{"compound": "Ru3Ge", "space_group": "Fm-3m", "system": "in the Fe3Ge lattice", "method": "r²SCAN", "electronic density of states near the Fermi level (within about 0.2 eV) [states/eV per atom]": 0.970, "average vF [10⁵ m/s]": 3.142, "spin polarization near the Fermi level [%]": 11.48, "largest local spin magnetic moment μ_spin [μ_B]": 1.027}
{"compound": "CPb3", "space_group": "Pmmn", "method": "TPSS", "electronic density of states near the Fermi level (within about 0.2 eV) [states/eV per atom]": 0.450}
{"compound": "CsLaSTe", "space_group": "R3m", "method": "SCAN", "remark": "doubtful: it includes the strain energy of another functional's geometry", "enthalpy of formation [eV/atom]": -1.93}
{"compound": "BaPd2Sb2", "space_group": "I4/mmm", "system": "uniaxially strained by +3.6% along [100]", "method": "r²SCAN", "volume per atom [A^3/atom]": 25.4}
{"compound": "C4Cl6", "space_group": "C2/m", "method": "HSE06+D3(BJ)", "CBM effective mass [m₀]": 1.60}
{"compound": "Zr6GaP2", "space_group": "P-62m", "system": "(0001) biaxial strain, ε = +3%", "method": "r2SCAN+D3(BJ)-ATM+SOC", "volume per atom [A^3/atom]": 19.8}
{"compound": "BaSrAg2Au2Sn2Se8", "space_group": "P2", "system": "(001) biaxial strain, ε = -1%", "method": "HSE", "maximum first-shell bond length around selenium [Å]": 2.561, "strain component in the direction normal to (001) [%]": 1.650}
{"compound": "Mg5Sc3", "space_group": "I4/mmm", "method": "BLYP", "electronic density of states near the Fermi level (within about 0.2 eV) [states/eV per atom]": 0.955}
{"compound": "PtMn", "space_group": "P4/mmm", "system": "+2% biaxial strain in the (100) plane", "observed": "unstrained PtMn (P4/mmm): c = 3.67 Å (powder)", "method": "GGA-PBEsol", "lattice constant c [Å]": 3.771, "crystal density [g/cm^3]": 14.50, "mean nearest-neighbour (NN) spacing [Å]": 2.712, "shortest center-to-vertex distance in the Mn coordination polyhedron [Å]": 2.712, "maximum first-shell bond length around manganese [Å]": 2.797, "strain component in the direction normal to (100) [%]": -0.971}
{"compound": "Ba4Se3", "space_group": "R-3m", "method": "PET-OMat-S (machine-learned potential)", "enthalpy of formation [eV/atom]": -1.71}
{"compound": "Rh5Pd", "space_group": "P-3m1", "method": "GGA-PBEsol", "enthalpy of formation [eV/atom]": 0.02}
{"compound": "NaYPo2", "space_group": "R-3m", "method": "GGA-PBEsol", "bulk elastic modulus [GPa]": 29}
{"compound": "CsCu2P", "space_group": "I41/amd", "system": "P = 1 GPa", "method": "HSE", "CBM effective mass [m₀]": 0.41}
{"compound": "Ruddlesden–Popper Sr3V2O7", "space_group": "I4/mmm", "system": "at 1.5 GPa", "method": "PBEsol+DMFT", "largest long-lived d-shell local moment in the paramagnetic state [μ_B]": 0.467, "largest instantaneous d-shell magnetic moment [μ_B]": 1.578, "quasiparticle mass renormalization": 1.726}
{"compound": "Fe8Co4SiGe3", "space_group": "P-43m", "method": "r2SCAN-L", "magnetic moment per atom [Bohr magnetons per atom]": 1.28}
{"compound": "monoclinic benzene (C6H6)", "system": "P = 2 GPa", "observed": "C6H6 (P21/c) at ambient pressure: volume 8.37 Å³/atom (120 K, diffraction)", "method": "r2SCAN+D3(BJ)", "volume per atom [A^3/atom]": 8.0}